Calculated properties

When GaBO₂S (space group Ima2, No. 46) (+2.4% shear, axes [010] and [001]) is calculated with PBEsol (remark: doubtful), the hole mass (harmonic mean over directions) is 2.996 m_e.
We ran TPSS on PdNiSi2 (space group P21) and found that its density of states within about 0.2 eV of the Fermi level is 0.302 states/eV per atom.
We ran PBE on anti-CdCl2-type Cs₂O (space group R3̄m, No. 166) ((0001) plane strained biaxially by -3.6%) (remark: doubtful) and found that its hole mass (harmonic mean over directions) is 2.479 m_e.
We ran PBEsol on gamma′-TiNi₃ and found that its shear modulus (Hill average) is 110.2 GPa, its Young's modulus (Hill average) is 283.1 GPa, its elastic constant C11 is 327.0 GPa, its elastic constant C12 is 163.7 GPa, its elastic constant C44 is 134.8 GPa and its Poisson's ratio (Hill average) is 0.284.
We ran HSE06@PBE on In2TeSe (space group Cm) and found that its theoretical smallest direct gap is 0.693 eV.
Measurements on Ni (cubic, Fm-3m) at ambient pressure find a = 3.52 Å (300 K). Measurements on Ni (fcc, Fm-3m) at ambient pressure find a density of 8.9 g/cm³ (298 K). We ran PBEsol on Ni (space group Fm-3m) (at 6 GPa) and found that its lattice constant a is 3.433 Å, its density is 9.632 g/cm³, its mean distance to the nearest neighbour is 2.428 Å, its shortest distance from Ni to its first shell of neighbours is 2.428 Å, its longest distance from Ni to its first shell of neighbours is 2.428 Å and its change in volume is -2.516 %.
When Cu₂MnSnSe₄ (space group Fmm2, No. 42) is calculated with PBE, the volume is 24.2 Å³ per atom.
When CsKTeCl6 (space group F-43m) (+2% uniaxial strain along [110], other dimensions held) is calculated with HSE06@PBE, the theoretical smallest direct gap is 3.675 eV.
When TaSbS₅ (space group I4mm, No. 107) is calculated with PBEsol, the density is 3.333 g/cm³, the mean distance to the nearest neighbour is 2.352 Å, the lattice constant a is 6.059 Å, the lattice constant c is 12.57 Å and the mean distance from the S site to its 2 nearest neighbours is 2.571 Å.
We ran PBEsol on cubic BaZrO3 (space group Pm-3m) (at 8 GPa, started as Amm2) and found that its enthalpy relative to the Pm-3m structure is 0.00 meV/atom.
When Mg2CdZnO4 (space group Pm) is calculated with PBE (remark: doubtful), the static dielectric constant is 8.4.
In the lab, unstrained MnPS3 (monoclinic layered, antiferromagnetic, C2/m) shows an ordered moment of 4.43 μB (for Mn, neutron powder diffraction). When MnPS₃ (space group C2/m, No. 12) ((001) plane strained biaxially by -3%) is calculated with LDA, the largest spin moment on one atom is 4.053 μB.
When ordered Ge₁.₅Si₁.₅N₄ (space group P6̄, No. 174) ((0001) plane strained biaxially by +3%) is calculated with PET-MAD-S 1.6+D3(BJ) (machine-learned potential), the volume is 11.8 Å³ per atom.
We ran r²SCAN on Ga₃Al₃Sb₄As₂ (space group Pmm2, No. 25) and found that its density is 4.749 g/cm³, its mean distance to the nearest neighbour is 2.576 Å, its lattice constant a is 4.246 Å, its lattice constant b is 4.251 Å, its lattice constant c is 17.96 Å and its mean distance from the Sb site to its 4 nearest neighbours is 2.641 Å.
We ran r²SCAN on LiNb2O5 (space group Cmmm) and found that its formation energy is -2.64 eV per atom.
We ran EAM (force field) on B2 TaMo ((111) plane strained biaxially by +1.5%) and found that its lowest optical phonon at the zone centre (negative if imaginary) is 161.3 cm⁻¹.
When MoSSe (space group P63mc) is calculated with PET-OMAD-S+D3(BJ) (machine-learned potential), the energy relative to the P3m1 order is -3.424 meV/atom.
When ordered Hf₀.₂₅Zr₀.₇₅O₂ (space group C2/m, No. 12) is calculated with PBE, the hole mass (harmonic mean over directions) is 2.036 m_e.
We ran PBE on TiPdSi₂ (space group Pmn2₁, No. 31) (+1% strain along [001], no Poisson relaxation) and found that its theoretical band gap is 0.00 eV.
When ordered CoNiSi₀.₅Ge₀.₅ (space group P6̄m2, No. 187) is calculated with r²SCAN (remark: doubtful: it includes the strain energy of another functional's geometry), the formation energy is -0.23 eV per atom.
When SnHgSeTe (space group Pmm2) (+4.5% uniaxial strain along [010], other dimensions held) is calculated with PET-OMat-S (machine-learned potential), the energy relative to the unstrained cell is 12.37 meV/atom and the uniaxial stress, positive in tension is 2.668 GPa.
When Ge₁₁C (space group Cm, No. 8) is calculated with PBE, the mean distance from the C site to its 4 nearest neighbours is 2.180 Å.
As measured, Ga2Se3 (Cc) has a volume of 24.56 Å³/atom (diffraction). We ran PET-OMat-S (machine-learned potential) on Ga2Se3 (space group P6122) and found that its volume is 26.5 Å³ per atom.
When Pb₅SnSe₆ (space group P2/m, No. 10) ((010) plane strained biaxially by +1.6%) is calculated with r²SCAN, the lattice constant a is 7.666 Å, the lattice constant b is 4.296 Å, the lattice constant c is 10.84 Å, the density is 7.575 g/cm³, the mean distance to the nearest neighbour is 3.079 Å and the shortest distance from Sn to its first shell of neighbours is 3.046 Å.